Simulation summary

With r2SCAN meta-GGA, we obtain for Te (#152) (applied [0001]–[1$\bar{1}$00] shear of +3%) (remark: without LO-TO splitting) a maximum zone-center phonon frequency (no LO-TO splitting) of 145 1/cm. In experiments on unstrained Te (crystalline tellurium (helical chains), P3121), the highest zone-centre phonon is 144 cm⁻¹ (Raman spectroscopy).

Calculations on Ti$_3$WN$_2$ (#74) with optB88-vdW yield a D(E) averaged from about 0.4 eV below to about 0.4 eV above E$_F$ of 0.659 states/eV per atom.

With MS0, we obtain for TlNaCdSnS4 (I-4) a theoretical band gap of 2.47 eV.

Calculations on CaAl$_2$Ga$_4$ (#139) with DFT (PBEsol) yield a D(E) averaged from about 0.2 eV below to about 0.2 eV above E$_F$ of 0.404 states/eV per atom.

Calculations on NbW (#227) (-2% uniaxial strain parallel to [001]) with PET-OMat-S (machine-learned potential) yield a strain energy per atom of 4.840 meV per atom and a longitudinal stress in uniaxial tension (+) or compression (−) of -4.618 GPa.

Calculations on Al2S2Se (Imm2) with r2SCAN meta-GGA yield a formation energy from the elements of -1.16 eV/atom.

Calculations on Ca$_2$FeO$_3$ (#164) with r2SCAN meta-GGA (remark: without LO-TO splitting) yield a maximum zone-center phonon frequency (no LO-TO splitting) of 518 1/cm.

Calculations on Ti$_2$TaPb (#123) with DFT-LDA yield a mean atomic volume of 17.7 A^3/atom.

Calculations on YZn$_2$Ge (#123) (+2.4% (001) biaxial strain, out-of-plane dimension fixed) with DFT (PBEsol) yield a D(E) averaged from about 0.2 eV below to about 0.2 eV above E$_F$ of 0.305 states/eV per atom, an average Fermi velocity of 8.732 10⁵ m/s, a strain energy per atom of 13.35 meV per atom and an average of the two in-plane principal stresses (tension taken as positive) of 4.676 GPa.

Calculations on ZnTlAlS$_3$Te (#1) with r2SCAN meta-GGA yield a mean atomic volume of 25.5 A^3/atom.

Calculations on B$_3$N$_2$P (#119) with GAM yield a formation energy from the elements of -0.17 eV/atom.

Calculations on Rb2NaZnF6 (I4/mmm) (on the lattice of K2NaZnF6) with HSE06 hybrid DFT yield a softest optical mode frequency at q = 0 (negative if unstable) of -434.1 1/cm.